First-principles data

compound  space group  method  B0 [GPa]  experiment
In3AlPAs3  Pm  DFT-PBE  56  -
AgCdIn intermetallic  Fmmm  DFT (LDA)  80  -
InAl3Sb3As  R3m  DFT-PBE  49  -
litharge-type stannous oxide  -  rVV10  39  bulk modulus = 35 GPa (powder, energy-dispersive X-ray diffraction under pressure)